Calculations on B1 zinc telluride with HSE06 yield a volume of 23.6 Å³/atom. Experimentally, ZnTe (F-43m) has a volume of 28.22 Å³/atom (diffraction).

With r2SCAN, we obtain for MnGa2Se4 (space group I-4) (-0.5% uniaxial strain along [001]) an onset of strong absorption (10 per μm) of 2.899 eV, a reflectance at 589 nm of 24.10 %, a refractive index at 589 nm of 2.927, an extinction coefficient at 589 nm of 0.070, a refractive index at 193 nm of 2.140 and an extinction coefficient at 193 nm of 1.857.

Calculations on ordered Hf1.5Ti0.5Pt3 (space group Amm2, No. 38) (ε_biax = +0.5% in the (001) plane) with PET-OMat-S (machine-learned potential) yield an energy relative to the unstrained cell of 0.883 meV/atom and a mean in-plane stress, positive in tension of 1.615 GPa.

Calculations on Y2CrNiGe4 (space group Amm2, No. 38) with SevenNet-0 (machine-learned potential) (remark: not the ground state; without LO-TO splitting) yield a highest zone-center phonon of 291 cm-1.

With PET-OMAD-S (machine-learned potential), we obtain for LaSn2BiO6 (space group R-3) (+1.5% uniaxial strain along [11-20]) an energy relative to the unstrained cell of 0.398 meV/atom and a uniaxial stress, positive in tension of 0.727 GPa.

With SevenNet-0+D3(BJ) (machine-learned potential), we obtain for Ag2POF5 (space group Imm2, No. 44) a volume of 16.1 Å³/atom.

Calculations on AuCu (space group Pm-3m) (-1.2% biaxial strain in the (001) plane) with HSE06 yield a calculated band gap of 0.00 eV.

With PBEsol, we obtain for ordered Sr2Zn0.5Cd0.5Ge2OS6 (space group P-4, No. 81) a bulk modulus of 47 GPa.

Calculations on Ti4MoWSe2Te10 (space group Cm) with rVV10 yield a volume of 26.8 Å³/atom.

Calculations on Sr2CaSnO (space group P4/mmm) with SOGGA11-X yield a volume of 25.8 Å³/atom.

With r2SCAN+rVV10, we obtain for Co4Al3Si (space group R3, No. 146) a volume of 11.4 Å³/atom.

Calculations on AuAl3In2Se8 (space group P-4, No. 81) with PBEsol yield a hole mass (harmonic mean over directions) of 0.836 m_e and a median energy of the optical transitions of 4.448 eV.

Calculations on FeMo (space group Pm-3m) with GW (G₀W₀@PBEsol) yield a calculated band gap of 0.00 eV.

With PBEsol, we obtain for NiTiO3 (nickel titanate) (space group R32, No. 155) (ε_biax = -3% in the (0001) plane) (remark: not the ground state) a magnetic moment of 0.40 μB/atom. Measurements on unstrained NiTiO3 (R-3) find a saturation moment per atom of 0.446 μB (in a saturating field, 1.5 K, pulsed-field magnetisation).

With r2SCAN+rVV10, we obtain for C3I3Sb3 (space group R-3c, No. 167) (external pressure of 3 GPa) a hole mass (harmonic mean over directions) of 0.729 m_e.

With r2SCAN, we obtain for TaVNi6 (space group Pmm2, No. 25) (ε_biax = +3.6% in the (010) plane) a density of states within about 0.2 eV of the Fermi level of 0.730 states/eV per atom, an energy relative to the unstrained cell of 37.86 meV/atom and a mean in-plane stress, positive in tension of 14.12 GPa.